DFT results

tetragonal AlGaNa2C2 [#115] by r2SCAN -> calculated band gap 1.67 eV
rhombohedral CrCuF6 [#148] by r2SCAN -> formation energy -2.42 eV/atom
tetragonal NdKTe4 [#125] by r²SCAN+rVV10 -> formation energy -1.14 eV/atom
orthorhombic NbCuCs2Se4 [#70] by PBE -> volume 35.5 Å³/atom; vs experiment: volume 33.39 Å³/atom (293 K, diffraction)
monoclinic SnPb2F6 [#6] by r2SCAN -> volume 17.2 Å³/atom
rhombohedral Ni2Cd3F12 [#146] by r²SCAN+U (remark: the magnetic order is undecided) -> net magnetic moment 0.12 μB/atom
orthorhombic diiron arsenide [#62] by r2SCAN -> largest atomic moment 2.93 μB, magnetisation 0.00 T, size of the spin polarisation at Fermi level 0.0 %, lead of parallel spins over the best other order -26.1 meV per magnetic atom; vs experiment: Fe2As (Cu2Sb type, P4/nmm): ordered moment 1.28 μB (for Fe, M(I) site)
monoclinic VMnLa2O6 [#14] by HSE06 -> largest atomic moment 4.15 μB, magnetisation 0.00 T, lead of parallel spins over the best other order -4 meV per magnetic atom
cubic Pd4ZrLi3 [#229] by r2SCAN -> density 7.57 g/cm³, energy above competing phases 59 meV/atom, cohesive energy 3.85 eV/atom, states at Fermi level 0.62 per eV per atom
TlCl3 [C2/m] by r²SCAN+rVV10 -> density 4.66 g/cm³, energy above competing phases -95 meV/atom, cohesive energy 2.51 eV/atom; vs experiment: density 4.7 g/cm³ (298 K), cohesive energy 209 kcal/mol (298 K)
tetragonal Bi2TlBa5 [#140], temperature: 400 by PET-MAD, by classical dynamics at 300 K -> linear thermal expansion at 300 K in dynamics under a universal potential 12.0 10⁻⁶/K
hexagonal SbSiI7 [#173] by r²SCAN+rVV10 -> net magnetic moment 0.00 μB/atom
rhombohedral Co17Gd2 by r2SCAN -> formation energy -0.06 eV/atom
tetragonal CdZr2 [#139] by r2SCAN -> net magnetic moment 0.00 μB/atom
hexagonal WCdCl6 [#187] by r²SCAN+D4 -> density 3.06 g/cm³, energy above competing phases 182 meV/atom
tetragonal Bi2NdO4Br [#123] by HSE06 (remark: 4f levels left out) -> calculated least direct gap 2.82 eV
trigonal YSiBO5 [#144] by r2SCAN -> net magnetic moment 0.00 μB/atom
orthorhombic GaTeI [#62] by r²SCAN+rVV10 -> net magnetic moment 0.00 μB/atom
triclinic WTmO4Cl [#2] by HSE06 (remark: 4f levels left out) -> calculated band gap 4.81 eV
CsLa2CuS4 [Cmcm] by an optimally tuned hybrid with spin-orbit coupling -> calculated band gap 2.57 eV
rhombohedral TlCdN3O6 [#146] by r2SCAN -> formation energy -0.49 eV/atom
V2O5 [C2] by r2SCAN -> volume 19.0 Å³/atom; vs experiment: V2O5 (Pmmn): volume 12.65 Å³/atom (diffraction)
CoHfF6 [Fm-3m] by r2SCAN -> net magnetic moment 0.00 μB/atom
wurtzite-stannite Cu2CdGeS4 [Pmn21] by PBE -> volume 20.4 Å³/atom; vs experiment: volume 19.85 Å³/atom (diffraction)